{"formula": "Mo4Ru5Al", "sg": "P4/mmm", "xc": "SCAN", "calculated band gap [eV]": 0.0}
{"formula": "MgZnSeTe", "sg": "R3m", "xc": "GW (G0W0 from r2SCAN)", "calculated band gap [eV]": 2.0}
{"formula": "MgMnW2O8", "sg": "P2", "case": "120° spin spiral", "xc": "HSE06 hybrid DFT", "calculated band gap [eV]": 2.8}
{"formula": "Li3TaO4", "sg": "I-43m", "xc": "GW (G0W0 from r2SCAN)", "calculated band gap [eV]": 6.9, "experimental value": "Li3TaO4 (alloy, Fm-3m): band gap 4.65 eV"}
{"formula": "Cs2UO2Cl4", "sg": "C2/m", "case": "+2.25% biaxial strain parallel to (001), zero out-of-plane strain", "xc": "HSE06 hybrid DFT", "calculated band gap [eV]": 4.2}
{"formula": "CoAl2SO8", "sg": "Cmmm", "xc": "r2SCAN-L", "remark": "doubtful: the gap is so narrow that the bands may be crossed or inverted", "calculated band gap [eV]": 0.0}
{"formula": "VNO2F6", "sg": "Cmmm", "case": "at 0.5 GPa", "xc": "HSE06+D3", "calculated band gap [eV]": 5.1}
{"formula": "zircon-type ScVO4", "sg": "I4_1/amd", "case": "-1.2% strain applied along the [001] axis", "xc": "r2SCANh", "calculated band gap [eV]": 4.0, "experimental value": "unstrained ScVO4 (I41/amd): optical gap 3.49 eV (77 K, lowest band of the luminescence excitation spectrum)"}
{"formula": "Au2In", "sg": "P6_3/mmc", "xc": "WC", "calculated band gap [eV]": 0.0}
{"formula": "MgCr2Cl6", "sg": "C2/m", "xc": "HSE06 hybrid DFT", "calculated band gap [eV]": 2.5}
{"formula": "HgMn6Te7", "sg": "I-4m2", "xc": "MS1", "calculated band gap [eV]": 0.4}
{"formula": "Fr4NaAg3S4", "sg": "C2/m", "case": "pressurized to 4 GPa", "xc": "r2SCAN meta-GGA", "calculated band gap [eV]": 2.3}